DFT results

PBEsol run on Al2 C1 N1 Ti4 (P-3m1, no. 164), +2.25% biaxial strain in the (0001) plane finished: mean atomic volume = 13.7 Å3/atom
PBE run on Al1 Ga1 N6 Sc4 (C2/m, no. 12) finished: mean atomic volume = 10.8 Å3/atom
rigid-ion Morse (force field) run on Sr2TiSnO6 (I4/m), at 4 GPa finished: mean atomic volume = 12.4 Å3/atom
PBEsol run on As5 Ga3 In3 P1 (Pmm2, no. 25), -0.75% uniaxial strain along [001] finished: mean atomic volume = 24.8 Å3/atom
LDA run on Bi1 O6 Sn2 Ta1 (Pmm2, no. 25) finished: mean atomic volume = 15.8 Å3/atom
SevenNet-l3i5 (machine-learned potential) run on In3 Ru1 (P42/mnm, no. 136), -1.5% uniaxial strain along [110] finished: mean atomic volume = 23.1 Å3/atom
PBE+D4 run on Cd5 S3 Se3 Zn1 (P3m1, no. 156), -1% biaxial strain in the (0001) plane finished: mean atomic volume = 25.9 Å3/atom
SevenNet-l3i5 (machine-learned potential) run on YAlO3 (yttrium monoaluminate) (I4/mcm, no. 140) finished: mean atomic volume = 10.3 Å3/atom [experiment: YAlO3 (P63/mmc): volume 12.34 Å³/atom (diffraction)]
rigid-ion Morse (force field) run on Ruddlesden-Popper dibarium stannate (I4/mmm, no. 139), -1.2% biaxial strain in the (001) plane finished: mean atomic volume = 16.1 Å3/atom [experiment: unstrained Ba2SnO4 (I4/mmm): volume 16.17 Å³/atom (diffraction)]
PBE run on Al1 N2 Sc1 (Cm, no. 8), -0.5% biaxial strain in the (010) plane finished: mean atomic volume = 12.4 Å3/atom
PBE run on GeBiSbSe4 (I-4m2) finished: mean atomic volume = 27.6 Å3/atom
PBEsol run on Al1 As1 Ga1 Sb1 (P3m1, no. 156) finished: mean atomic volume = 25.7 Å3/atom
PET-OMAD-S (machine-learned potential) run on Ge3 Si3 Sn2 (P3m1, no. 156) finished: mean atomic volume = 24.4 Å3/atom
PBE+D3(BJ) run on Pt3 S4 Se4 Zr1 (P3m1, no. 156) finished: mean atomic volume = 19.7 Å3/atom
PBEsol run on Si (elemental silicon) (C2/m, no. 12), +2.4% uniaxial strain along [100] finished: mean atomic volume = 21.1 Å3/atom [experiment: unstrained Si (Fd-3m): volume 20.02 Å³/atom (298 K, diffraction)]
rSCAN run on Rh (Fm-3m) finished: mean atomic volume = 13.7 Å3/atom [experiment: volume 13.75 Å³/atom (diffraction)]
PET-OMAD-S+D3(BJ) (machine-learned potential) run on 4H-carborundum (P63mc, no. 186), +1.5% biaxial strain in the (0001) plane finished: mean atomic volume = 10.4 Å3/atom [experiment: unstrained SiC (R3m): volume 10.33 Å³/atom (diffraction)]
CHGNet 0.3.0 (machine-learned potential) run on LaBiLu2O6 (P3m1), at 2.5 GPa finished: mean atomic volume = 14.2 Å3/atom
MACE-MPA-0+D3(BJ) (machine-learned potential) run on Mg1 O4 Sn1 Zn2 (P-42m, no. 111), at 4 GPa finished: mean atomic volume = 13.2 Å3/atom
SevenNet-l3i5 (machine-learned potential) run on Ge3 Ni5 Pt3 Si5 (Pm, no. 6), +1% biaxial strain in the (001) plane finished: mean atomic volume = 14.0 Å3/atom
r2SCAN run on C1 Hf1 N1 Nb1 (R3m, no. 160), -1.5% uniaxial strain along [1-100] finished: mean atomic volume = 11.4 Å3/atom
vdW-DF-C09 run on In1 Sn1 Sr1 (P63/mmc, no. 194) finished: mean atomic volume = 30.6 Å3/atom
PET-OMat-S+D3(BJ) (machine-learned potential) run on Bi3 Se2 Te1 (P-3m1, no. 164), -3% biaxial strain in the (0001) plane finished: mean atomic volume = 30.1 Å3/atom
PBE run on CuV2O6 (copper(II) metavanadate) (C2/m, no. 12) finished: mean atomic volume = 12.9 Å3/atom